First-principles data

Calculations on rutile vanadium dioxide (P4_2/mnm) (ε_[110] = +1.5%, uniaxial) with GGA-PBEsol yield a magnetic moment of 0.33 μB per atom.
With MS2, we obtain for sodium aluminate (NaAlO2) (P6_3/mmc) an electron effective mass of 0.36 electron masses.
With HSE, we obtain for RbNa2Li3P2 (R-3m) an electron effective mass of 0.20 electron masses.
Calculations on AlAu2GaSr (I-4m2) with MACE-MPA-0 (machine-learned potential) yield a lowest optical phonon at the zone centre (negative if imaginary) of 59.18 cm⁻¹.
Calculations on Pt3V2 (I4/mmm) with PET-OMAD-S (machine-learned potential) yield a formation energy of -0.56 eV per atom.
With HSE06+D3, we obtain for C2HgN2Se2 (P2_1/c) (ε_[010] = -1%, uniaxial) a lattice constant a of 6.110 Å, a lattice constant b of 4.275 Å, a lattice constant c of 12.08 Å, a density of 4.326 g/cm³, a mean distance to the nearest neighbour of 1.540 Å and a shortest distance from Se to its first shell of neighbours of 1.821 Å.
Calculations on Cu2GeSe3 (Cc) (+2.4% shear strain between [100] and [010]) with vdW-DF2 yield a calculated band gap of 0.00 eV. Experiment gives unstrained Cu2GeSe3 (Cc) a band gap of 0.81 eV (300 K, optical absorption edge).
With r²SCAN, we obtain for CuMg5Rh (P4/mmm) a density of 3.616 g/cm³, a mean distance to the nearest neighbour of 2.737 Å, a lattice constant a of 4.532 Å, a lattice constant c of 6.439 Å and a mean distance from the Cu site to its 12 nearest neighbours of 2.997 Å.
Calculations on AsO8SbSrZr (Cm) with WC (remark: doubtful) yield an electron effective mass of 0.60 electron masses.
With HSE, we obtain for Ni2In-type strontium hydride a volume of 13.9 Å³ per atom. When SrH2 (Pnma) is measured, the volume is 14.93 Å³/atom (293 K, diffraction).
Calculations on theta-Al2Cu (I4/mcm) (ε_[100] = -1.5%, uniaxial) with HSE yield a volume of 14.7 Å³ per atom. In the lab, unstrained Al2Cu (I4/mcm) shows a volume of 14.96 Å³/atom (diffraction).
With r²SCAN, we obtain for Mn3Sn (Pm-3n) (remark: not the ground state) a calculated band gap of 0.00 eV. When Mn3Sn (P63/mmc) is measured, the band gap is 0 eV (a metal, no gap).
Calculations on Pb3SnZnTe5 (R3m) with HSE (remark: doubtful: the gap is so narrow that the bands may be crossed or inverted) yield a calculated smallest direct gap of 0.654 eV.
Calculations on Sn2PtS6 (P-3m1) with r2SCAN+rVV10 yield a volume of 21.6 Å³ per atom.
Calculations on CrN4TiW2 (P-6m2) with PET-OMat-S (machine-learned potential) yield a volume of 9.8 Å³ per atom.
Calculations on zinc-blende BeS (F-43m) (-0.75% biaxial strain in the (111) plane) with WC yield an energy relative to the unstrained cell of 1.363 meV/atom, a mean in-plane stress, positive in tension of -1.786 GPa and a hole mass (harmonic mean over directions) of 0.462 m_e.